{"compound": "1T-SiTe2", "system": "+3% [11-20] uniaxial strain", "method": "r²SCAN+D3(BJ)", "density of states within about 0.2 eV of the Fermi level [states/eV per atom]": 0.377, "mean Fermi velocity [10⁵ m/s]": 5.055, "energy relative to the unstrained cell [meV/atom]": 3.085, "uniaxial stress, positive in tension [GPa]": 1.280}
{"compound": "Li-In compound Li3In2", "space_group": "R-3m, No. 166", "system": "-0.5% isotropic strain within the (0001) plane", "method": "PET-OMat-S (machine-learned potential)", "energy relative to the unstrained cell [meV/atom]": 0.259, "mean in-plane stress, positive in tension [GPa]": -0.452}
{"compound": "MnNi2In3", "space_group": "P4/mmm", "system": "at 4.5 GPa", "method": "PBEsol+DMFT", "largest lasting moment of a d shell in the paramagnet [μB]": 3.026, "largest instantaneous moment of a d shell [μB]": 3.277}
{"compound": "MgV2O4", "space_group": "Cmcm", "system": "no spin", "method": "DFT-r2SCAN", "volume [Å³/atom]": 9, "experimental value": "MgV2O4 (Fd-3m): volume 10.66 Å³/atom (diffraction)"}
{"compound": "Zr3Pt2NiSi3 (zirconium platinum nickel silicide)", "space_group": "P3m1, No. 156", "method": "DFT-r2SCAN", "volume [Å³/atom]": 18}
{"compound": "Ba2InP2 (barium indium phosphide)", "space_group": "Cmc21, No. 36", "system": "+1% isotropic strain within the (001) plane", "method": "DFT (LDA)", "computed band gap [eV]": 0.0}
{"compound": "ZrTiNi2Si2 (zirconium titanium nickel silicide)", "space_group": "P-4m2, No. 115", "system": "using the ZrTiPt2Si2 cell parameters", "method": "SevenNet-l3i5 (machine-learned potential)", "bulk modulus [GPa]": 68}
{"compound": "ZrSn3SSe7", "space_group": "P3m1", "method": "SevenNet-l3i5+D3(BJ) (machine-learned potential)", "shear modulus (Hill average) [GPa]": 15.74, "Young's modulus (Hill average) [GPa]": 40.11, "elastic constant C11 [GPa]": 89.25, "elastic constant C12 [GPa]": 33.69, "elastic constant C13 [GPa]": 13.58, "elastic constant C33 [GPa]": 25.25}
{"compound": "Y-Ag-Cd compound YAgCd", "space_group": "C2/m, No. 12", "method": "DFT-HSE06", "remark": "doubtful: it relaxed to a cell whose proportions differ from the given one's by over 8%", "lowest optical phonon at the zone centre (negative if imaginary) [cm⁻¹]": 56.30}
{"compound": "Al4C4Si", "space_group": "P63mc, No. 186", "system": "at 1.5 GPa", "method": "DFT-PBEsol", "electron effective mass [m_e]": 0.32}
{"compound": "KHgCl3 (potassium mercury chloride)", "space_group": "Pm-3m, No. 221", "method": "vdW-DF3-opt2", "bulk modulus [GPa]": 34}
{"compound": "Br6GeK2", "space_group": "I4/m, No. 87", "method": "DFT-HSE06", "electron effective mass [m_e]": 0.50}
{"compound": "AuGeSb", "space_group": "P213", "method": "DFT-HSE06", "density of states within about 0.4 eV of the Fermi level [states/eV per atom]": 0.247}
{"compound": "NiAs-type NbS", "space_group": "P63/mmc, No. 194", "system": "-0.75% [11-20] uniaxial strain", "method": "optB88-vdW", "volume [Å³/atom]": 16, "experimental value": "unstrained NbS (P63/mmc): volume 15.42 Å³/atom (diffraction)"}
{"compound": "Y-Au-Pb compound YAuPb", "space_group": "P63/mmc, No. 194", "system": "using the YCuPb cell parameters", "method": "DFT-r2SCAN", "density of states within about 0.2 eV of the Fermi level [states/eV per atom]": 0.435}
{"compound": "HfS2Te2W", "space_group": "P-3m1, No. 164", "method": "rev-vdW-DF2", "density of states within about 0.4 eV of the Fermi level [states/eV per atom]": 0.466}
{"compound": "As4BeMgPbSn", "space_group": "C2, No. 5", "system": "chemically ordered, C2", "method": "PBEsol+D3(BJ)", "remark": "doubtful: so small a gap may close between the k-points", "computed band gap [eV]": 0.0}
{"compound": "Ba3F8O6PbW2", "space_group": "P1, No. 1", "method": "DFT (LDA)", "computed band gap [eV]": 3.5}
{"compound": "Ta-W-Co compound Ta6W5Co", "space_group": "Immm, No. 71", "method": "EAM (force field)", "shear modulus (Hill average) [GPa]": 87.94, "Young's modulus (Hill average) [GPa]": 232.4, "Poisson's ratio (Hill average)": 0.321, "longitudinal speed of sound in a polycrystal [km/s]": 4.394, "transverse speed of sound in a polycrystal [km/s]": 2.255, "elastic Debye temperature [K]": 295.3}
{"compound": "MgAl2HfO6 (magnesium aluminum hafnium oxide)", "space_group": "R3, No. 146", "method": "SCAN+rVV10", "remark": "doubtful: it includes the strain energy of another functional's geometry", "formation energy [eV/atom]": -3.5}
{"compound": "InLi2NaRb4Te4", "space_group": "I-42m, No. 121", "method": "DFT-PBEsol", "remark": "doubtful", "transverse speed of sound in a polycrystal [km/s]": 0.949, "elastic Debye temperature [K]": 97.51}
{"compound": "La3SnN2", "space_group": "I4/mmm", "method": "DFT-PBEsol", "density of states within about 0.2 eV of the Fermi level [states/eV per atom]": 0.586}
{"compound": "V-W-Mo-Mn compound VWMoMn", "space_group": "P42/mmc, No. 131", "method": "MACE-MPA-0 (machine-learned potential)", "elastic constant C44 [GPa]": 92.10, "Poisson's ratio (Hill average)": 0.326, "longitudinal speed of sound in a polycrystal [km/s]": 6.057, "transverse speed of sound in a polycrystal [km/s]": 3.081, "elastic Debye temperature [K]": 423.2}
{"compound": "Au-Ag-Co-In compound Au3Ag4Co2In3", "space_group": "P3m1, No. 156", "method": "r²SCAN+rVV10", "density of states within about 0.4 eV of the Fermi level [states/eV per atom]": 0.348, "spin polarisation near the Fermi level [%]": -29.34, "largest spin moment on one atom [μB]": 1.930}